## SrAg5Cd in I-4m2, no. 119
SCAN results
calculated Eg: 0.0 eV

## Mg2Pb2SnS5 in R3m, no. 160, at a pressure of 1 GPa
hybrid DFT (HSE06) results
cell volume per atom: 22 Å3/atom

## Ta2V3 in Fmmm, no. 69
DFT (r2SCAN) results
lattice constant a: 3.173 Å
length of lattice vector b: 4.545 Å
lattice parameter c: 21.17 Å
crystal density: 11.20 g/cm3
nearest-neighbor distance averaged over all atoms: 2.555 Å
shortest center-to-vertex distance in the Ta coordination polyhedron: 2.697 Å

## BaZrO3 in R-3, no. 148
hybrid DFT (HSE06) results
calculated Eg: 6.0 eV
lab value: BaZrO3 (perovskite, Pm-3m): band gap = 5.0 eV (powder, optical spectroscopy)